| crystal | symmetry | case | method | remark | result | measured |
|---|---|---|---|---|---|---|
| ordered GeS0.125Se0.875 | #8 | -0.75% uniaxial strain along [010] | rev-vdW-DF2 | - | V/N 23.3 Å³/atom | - |
| Fe | #139 | - | WC | - | electronic DOS in a window of about ±0.4 eV centered on the Fermi energy 1.310 states/eV per atom; maximum spin magnetic moment on a single atom 1.265 Bohr magnetons | Fe (γ, Fm-3m): ordered moment = 0.7 μB (for Fe, neutron diffraction) |
| ZnNi2O4 | #74 | on the lattice of ZnV2O4 | PBE | - | electronic DOS in a window of about ±0.4 eV centered on the Fermi energy 0.599 states/eV per atom; maximum spin magnetic moment on a single atom 0.799 Bohr magnetons | - |
| Cu3Sn | P63/mmc | - | PBEsol | - | V/N 13.9 Å³/atom | Cu3Sn (Cmcm): volume = 14.28 Å³/atom (293 K, diffraction) |
| Nb3SnSe2S6 | - | two-dimensional structure | PBEsol | doubtful | electronic DOS in a window of about ±0.2 eV centered on the Fermi energy 0.451 states/eV per atom | - |
| TaVN2 | Imm2 | - | PBE | doubtful | electronic DOS in a window of about ±0.2 eV centered on the Fermi energy 0.092 states/eV per atom | - |
| ZrSi5N8 | I-4 | - | rev-vdW-DF2 | doubtful: it includes the strain energy of another functional's geometry | heat of formation -1.09 eV/atom | - |
| α-PbO2-type SnO2 | #60 | -0.75% uniaxial strain along [100] | PBEsol | doubtful | static dielectric constant ε0 13.0 | unstrained SnO2 (cassiterite, P42/mnm): static permittivity = 14 (natural mineral, dielectric-liquid separation method) |
| SnSe2 | - | sheet | PBE | - | frequency of the lowest Γ-point optical mode (negative values denote imaginary frequencies) 104.1 1/cm | - |
| LT-TiPtGe | - | - | r²SCANh | - | theoretical smallest direct gap 2.498 eV | - |
| Ti3SnO8 | #12 | +1.2% biaxial strain in the (001) plane | PBE | - | electron effective mass 0.73 m₀ | - |
| CdZnAsI | #160 | -1% biaxial strain in the (0001) plane | PET-OMAD-S (machine-learned potential) | - | frequency of the lowest Γ-point optical mode (negative values denote imaginary frequencies) 37.09 1/cm | - |
| delafossite-type CuTaN2 | - | +1.6% biaxial strain in the (10-10) plane | r2SCAN | - | hole conductivity effective mass (directional harmonic mean) 0.356 m₀; energy difference ΔE with respect to the unstrained lattice 9.410 meV atom⁻¹; half-trace of the in-plane stress tensor (compression negative) 7.676 GPa | - |
| tetragonal HfO2 | - | +2% biaxial strain in the (110) plane, other dimensions held | PBEsol | - | frequency of the lowest Γ-point optical mode (negative values denote imaginary frequencies) 30.59 1/cm | - |
| Li2SbBiO6 | #146 | - | PBEsol | doubtful | hole conductivity effective mass (directional harmonic mean) 3.384 m₀ | - |
| Sc3InAl2N6 | #5 | -2% uniaxial strain along [001] | r2SCAN | - | lattice parameter a 5.383 Å; unit cell dimension b 9.335 Å; c 5.298 Å; density 5.109 g/cc; mean nearest-neighbor separation 2.112 Å; shortest Al–neighbor distance in the first coordination shell 2.041 Å | - |